Task: estimate the PBE result for Mo3RuCo2Si3 (P3m1).
Answer: density 7.238 g/cm³, mean distance to the nearest neighbour 2.414 Å, lattice constant a 3.969 Å, lattice constant c 9.937 Å and mean distance from the Co site to its 8 nearest neighbours 2.441 Å

Q: What does SevenNet-l3i5+D3(BJ) (machine-learned potential) give for MoS8W3 (R3m)?
A: The volume is 17 Å³ per atom.

Q: What does PBEsol give for CoFe4Ni (Pm) ([100]–[010] shear strain: +4.5%)?
A: The net magnetic moment is 2.0 μB per atom.

Task: estimate the r²SCANh result for Cl6InKNaRb (F-43m).
Answer: calculated smallest direct gap 4.613 eV

Task: estimate the rev-vdW-DF2 result for C2TlYZn (P-4m2) (with the lattice vectors of ScZnTlC2) (remark: doubtful).
Answer: density of states within about 0.2 eV of the Fermi level 0.283 states/eV per atom

Experimentally, unstrained SiO2 (quartz, P3121) has a band gap of 9.0 eV (approximate).
Q: What does HSE06@PBE give for silicon(IV) oxide (SiO2) (P2_13) (uniaxial strain ε = +2.4% along [110])?
A: The calculated band gap is 7.4 eV.

Task: estimate the PBEsol result for Mn2Co4GaGe (R-3m).
Answer: net magnetic moment 1.1 μB per atom

Task: estimate the PBEsol result for tetragonal yttrium oxide chloride (+1.5% (001) biaxial strain).
Answer: mean electron effective mass 0.64 electron masses

Task: estimate the PBE result for CuIn4Ni (I422) (with the lattice vectors of AgCuIn4) (remark: doubtful: the k-mesh, or the interpolation on it, may be too coarse).
Answer: density of states within about 0.2 eV of the Fermi level 0.549 states/eV per atom

Experiment gives unstrained MoO6Sr2Zn (I4/m) a volume of 12.46 Å³/atom (diffraction).
Task: estimate the MACE-MPA-0 (machine-learned potential) result for cubic double perovskite MoO6Sr2Zn (+0.75% (110) biaxial strain).
Answer: volume 13 Å³ per atom

In the lab, unstrained CdCl2 (R-3m) shows a refractive index of 1.714 (at 589 nm, least principal value).
Q: What does PBE+D3(BJ) give for cadmium dichloride (CdCl2) (R-3m) (uniaxial strain ε = +1% along [11-20])?
A: The lowest optical phonon at the zone centre (negative if imaginary) is 125.6 cm⁻¹, the mean electronic relative permittivity is 3.469 and the long-wavelength refractive index (mean over directions) is 1.863.

Task: estimate the PBEsol0 result for germanium disulphide (GeS2) (Ibam).
Answer: calculated smallest direct gap 3.737 eV

Q: What does PBEsol give for Al3Ga3In2N8 (Cm)?
A: The hole mass (harmonic mean over directions) is 0.520 m_e.

Task: estimate the LDA result for C3Ta2Zr (C2/m) (remark: doubtful: it includes the strain energy of another functional's geometry).
Answer: energy relative to the Immm order -9.169 meV/atom

Q: What does PET-MAD-S 1.6 (machine-learned potential) give for AlAs6Ga6Sb (Cm) (P = 1 GPa)?
A: The volume is 23 Å³ per atom.

Q: What does PET-OMat-S (machine-learned potential) give for CrGa8W (C2/m)?
A: The formation energy is 0.1 eV per atom.

Task: estimate the optB88-vdW result for NaYAsBr (P4/mmm) (-3% biaxial strain in the (001) plane).
Answer: volume 24 Å³ per atom

Q: What does PET-OMat-S (machine-learned potential) give for Na2LaBiSb (P4/nmm)?
A: The elastic constant C11 is 43.23 GPa, the elastic constant C12 is 18.46 GPa, the elastic constant C13 is 18.89 GPa, the elastic constant C33 is 51.03 GPa and the elastic constant C44 is -60.03 GPa.

Task: estimate the LDA result for an isolated sheet of FePTe3 (uniaxial ΔL/L0 = +2% along the in-plane direction orthogonal to a shortest lattice vector).
Answer: ionization potential 4.9 eV

Q: What does PBE give for AlGa4P5 (Imm2) (-1.5% (010) biaxial strain)?
A: The volume is 20 Å³ per atom.

Experimentally, CdSe (P63mc) at ambient pressure has a volume of 28.05 Å³/atom (diffraction).
Task: estimate the PET-OMAD-S (machine-learned potential) result for cubic cadmium(II) selenide (F-43m) (P = 8 GPa).
Answer: volume 25 Å³ per atom

Q: What does PBE+D3(BJ) give for MoS3SeTa (P3m1) (+1% (0001) biaxial strain)?
A: The lattice constant a is 3.289 Å, the lattice constant c is 12.16 Å, the density is 6.590 g/cm³, the mean distance to the nearest neighbour is 2.463 Å, the shortest distance from Mo to its first shell of neighbours is 2.432 Å and the longest distance from Mo to its first shell of neighbours is 2.432 Å.

Task: estimate the PBE result for CoFe2Mn (P2/m).
Answer: calculated band gap 0.0 eV

Task: estimate the PET-OMat-S (machine-learned potential) result for O8Ti3W (P2/m) ([010]–[001] shear strain: +2.25%).
Answer: energy relative to the unstrained cell 0.227 meV/atom and shear stress 1.444 GPa

Task: estimate the PBEsol result for BaSr2Mn3O9 (P-3m1) (remark: not the ground state; doubtful).
Answer: density of states within about 0.4 eV of the Fermi level 0.305 states/eV per atom and spin polarisation near the Fermi level 81.03 %

Q: What does PBEsol give for HfMo5CN5 (P3m1) (-4.5% biaxial strain in the (11-20) plane)?
A: The volume is 10 Å³ per atom.

Q: What does PET-OMat-S (machine-learned potential) give for Ru3SiSnY (P-6m2)?
A: The lowest optical phonon at the zone centre (negative if imaginary) is -44.38 cm⁻¹.

Task: estimate the PBE+D3(BJ) result for As2O9Si3 (P6_3/m).
Answer: hole mass (harmonic mean over directions) 3.106 m_e

Task: estimate the PBE result for Al2As2GaP (Cm) (uniaxial strain ε = +3.6% along [100]).
Answer: calculated smallest direct gap 1.288 eV

Q: What does PET-OMAD-S (machine-learned potential) give for O9TeW2 (P4/mmm) (-1% (001) biaxial strain)?
A: The energy relative to the unstrained cell is 5.134 meV/atom and the mean in-plane stress, positive in tension is -6.000 GPa.

Q: What does HSE03 give for an isolated sheet of plumbous oxide (PbO)?
A: The ionization potential is 5.0 eV.

Q: What does PBEsol give for Al5Co3Cu4 (Cmm2)?
A: The net magnetic moment is 0.2 μB per atom.